{"compound": "cubic BaF2", "space_group": "Fm-3m", "lab value": "band gap 10.5 eV", "method": "GW (G₀W₀@LDA)", "calculated bandgap energy [eV]": 10.1}
{"compound": "beta-NaN3", "system": "[0001] axis strained uniaxially by +1%", "method": "PET-OMAD-S (machine-learned potential)", "ΔE vs. the undeformed cell [meV atom⁻¹]": 0.327, "uniaxial stress σ (positive in tension) [GPa]": 0.704}
{"compound": "IrCu", "space_group": "P-6m2", "method": "DFT (PBEsol)", "formation energy from the elements [eV per atom]": 0.1}
{"compound": "CuNaO2", "space_group": "C2/m", "method": "DFT (PBEsol)", "frequency of the lowest Γ-point optical mode (negative values denote imaginary frequencies) [cm⁻¹]": 149.6, "orientation-averaged phonon thermal conductivity at 300 K [W m-1 K-1]": 16.51, "orientation-averaged phonon thermal conductivity at 300 K for isotopically pure material [W m-1 K-1]": 16.65}
{"compound": "TiN", "lab value": "volume 9.49 Å³/atom (diffraction)", "method": "DFT (r2SCAN)", "cell volume per atom [Å³ per atom]": 9}
{"compound": "C15 Laves phase Pd2Ba", "space_group": "Fd-3m", "method": "PET-OMAD-S (machine-learned potential)", "remark": "without LO-TO splitting", "highest phonon wavenumber at q = 0 (without LO–TO splitting) [cm⁻¹]": 192}
{"compound": "B2 GaNi", "space_group": "Pm-3m", "lab value": "volume 12.02 Å³/atom (diffraction)", "method": "DFT (PBEsol)", "cell volume per atom [Å³ per atom]": 12}
{"compound": "gamma''-Ni3Nb", "space_group": "I4/mmm", "method": "PET-OMAD-S (machine-learned potential)", "elastic stiffness constant C44 [GPa]": 122.5, "Poisson's ratio (Hill)": 0.298, "polycrystalline longitudinal elastic wave velocity v_l [km/s]": 6.047, "aggregate shear-wave velocity V_S [km/s]": 3.243, "Debye temperature from elastic wave velocities [K]": 472.1}
{"compound": "fluorite-type LuH2", "method": "DFT (r2SCAN)", "dimensionless electron–phonon coupling λ_el-ph": 0.334, "average distance an electron travels between collisions at 300 K [nm]": 10.03}
{"compound": "TaHfC2", "space_group": "P-3m1", "method": "DFT (LDA)", "cell volume per atom [Å³ per atom]": 12}
{"compound": "CsCl-type AlIr", "system": "2.5 GPa", "method": "DFT (PBE)", "remark": "doubtful", "density of states N(E) averaged over approximately E_F ± 0.2 eV [states/eV per atom]": 0.280}
{"compound": "ordered NiGe0.5Si0.5", "space_group": "Pmm2", "method": "MACE-MPA-0 (machine-learned potential)", "remark": "doubtful", "Voigt–Reuss–Hill shear modulus [GPa]": 54.73, "Hill-averaged Young's modulus [GPa]": 147.1, "elastic stiffness constant C11 [GPa]": 169.9, "elastic stiffness constant C12 [GPa]": 145.2, "elastic stiffness constant C13 [GPa]": 112.1, "elastic stiffness constant C33 [GPa]": 384.6}